According to HSEsol, Ti3SiC2 in P6_3/mmc has an elastic constant C33 of 412 GPa, an elastic constant C44 of 180 GPa and an elastic constant C66 of 162 GPa. At the revPBE+D3 level, rutile SnO2 in P42/mnm shows a longitudinal speed of sound of 6.58 km/s, a transverse speed of sound of 3.52 km/s and a Debye temperature of 491 K. As measured, it has a longitudinal speed of sound of 6.91 km/s (rutile, polycrystal), a transverse speed of sound of 3.818 km/s (rutile, 298 K, Hill average from single-crystal constants, ultrasonic pulse) and a Debye temperature of 570 K. According to an optimally tuned hybrid with spin-orbit coupling, δ-CsPbI3 (geometry: r2SCAN-rVV10) has a computed least direct gap of 3.39 eV. At the r2SCAN+rVV10 level, fluorite-type BaF2 shows a static dielectric constant of 7. In the lab, it shows a static permittivity of 7.33 (fluorite, single crystal, at 1 MHz). According to revPBE+D3, Nb3Au in Pm-3n has a longitudinal speed of sound of 5.15 km/s, a transverse speed of sound of 2.55 km/s and a Debye temperature of 323 K. In the lab, it shows a Debye temperature of 280 K (A15, calorimetric). According to BEEF-vdW, rock-salt KCl in Fm-3m has a lattice constant a of 6.436 Å. In experiments on it, a = 6.293 Å (sylvite). According to PET-MAD (a learned potential that was trained on r2SCAN), at its own relaxed structure and not DFT's, D024 HfPd3 in P6_3/mmc has a volume of 16 Å³ per atom. Measurements on HfPd3 (P63/mmc) find a volume of 15.57 Å³/atom (diffraction). At the r2SCAN+D4 level, RbBi2 in Fd-3m shows a formation energy of -0.3 eV per atom.